First-principles data

| compound | symmetry | system | method | mean atomic volume [A^3/atom] | observed |
|---|---|---|---|---|---|
| wurtzite cadmium(II) sulfide | - | +1% biaxial strain in the (0001) plane | DFT (PBEsol) | 25.1 | unstrained CdS (P63mc): volume = 25.12 Å³/atom (diffraction) |
| double perovskite caesium silver indium bromide | Fm-3m, cubic | at 6 GPa | DFT (PBE) | 30.0 | - |